RbSF5 (Pnma): calculated and measured properties

Volume: calculated: r²SCAN+rVV10 15.6 Å³/atom; r2SCAN 16.43 Å³/atom | experiment: 16.86 Å³/atom (diffraction)